Simulation summary

| Crystal | Space group | System | expt. | Method | Result |
|---|---|---|---|---|---|
| hexagonal Pd3Fe | P6_3/mmc, #194 | - | - | EAM (force field) | C44 39.34 GPa; ν (Hill average) 0.373; longitudinal wave speed cL in a polycrystal 4.868 km s⁻¹; polycrystalline transverse sound velocity 2.194 km s⁻¹; elastic Debye temperature θD 304.8 K |
| wurtz-stannite AgCd2GaS4 | - | under biaxial strain of -3% in the (001) plane | unstrained AgCd2GaS4 (Pmn21): volume = 23.30 Å³/atom (293 K, diffraction) | r²SCAN | cell volume per atom 23 Å3/atom |
| monoclinic Sr2ZnGeN | P2_1/m, #11 | - | - | PBEsol | incompressibility 51 GPa |
| monoclinic Cs2BaPb2Te4 | C2/m, #12 | [001]–[010] shear strain: +3.6% | - | HSE06 | calculated energy band gap 1.4 eV |